First-principles data

PET-OMat-S (machine-learned potential) run on zinc indium selenide (P-42m, #111), +2% biaxial strain in the (001) plane finished: volume = 29 A^3/atom [observed: unstrained ZnIn2Se4 (I-4): volume = 26.60 Å³/atom (diffraction)]
r2SCAN meta-GGA run on Ag₂CdGeSe₂S₂ (P1, #1) finished: volume = 25 A^3/atom
DFT-LDA run on HgScAu₂Si₂ (P-6m2, #187), +4.5% biaxial strain in the (0001) plane finished: volume = 18 A^3/atom
HSE06 hybrid DFT run on CdHgZn₄S₄Se₂ (Cm, #8) finished: volume = 23 A^3/atom
r2SCAN+D3(BJ) run on Hg₃Zn₃Se₄Te₂ (Cm, #8), at 1.5 GPa finished: volume = 27 A^3/atom
r2SCAN meta-GGA run on LiZrRhSn (F-43m, #216), -2.25% biaxial strain in the (001) plane finished: volume = 16 A^3/atom
DFT (PBEsol) run on Ti6RhTe2 (P-62m) finished: volume = 17 A^3/atom
r2SCAN meta-GGA run on SrBiAgSe₃ (Cmcm, #63) finished: volume = 27 A^3/atom
DFT (PBEsol) run on YNiHgGe2 (I-4m2) finished: volume = 18 A^3/atom
SCAN+rVV10 run on SrC2-II (C2/c) finished: volume = 19 A^3/atom [observed: volume = 19.25 Å³/atom (diffraction)]
r2SCAN+SOC run on W₂PtAg (Amm2, #38) finished: volume = 16 A^3/atom
mBEEF run on YNbN₂ (P6₃/mmc, #194), +4.5% biaxial strain in the (0001) plane finished: volume = 13 A^3/atom
DFT (PBEsol) run on Mn2FeAl (P4/mmm) finished: volume = 12 A^3/atom
SevenNet-0 (machine-learned potential) run on Ga₇AlN₅As₃ (P3m1, #156) finished: volume = 16 A^3/atom
SOGGA run on AuCuGa₂Se₄ (I-42m, #121) finished: volume = 23 A^3/atom
SCAN+rVV10 run on Sr2PbS3 (P-3m1) finished: volume = 27 A^3/atom
DFT (PBEsol) run on CaLa₂Mg (P4mm, #99) finished: volume = 33 A^3/atom
MS0 run on PtZnAg2 (P4mm) finished: volume = 15 A^3/atom
BEEF-vdW run on PdAu₄Sn (C2/m, #12) finished: volume = 19 A^3/atom
revPBE0 run on Bi₂AlGaO₆ (Cm, #8) finished: volume = 13 A^3/atom
DFT (PBEsol) run on LaNiBi (P63/mmc) finished: volume = 24 A^3/atom
HSE06 hybrid DFT run on Ga₂BiSb (P-4m2, #115) finished: volume = 30 A^3/atom
r2SCAN+D4 run on ordered Zn₀.₅Mg₀.₅S (P4/mmm, #123) finished: volume = 17 A^3/atom
DFT (PBEsol) run on Sn₂CGe (P-4m2, #115) finished: volume = 22 A^3/atom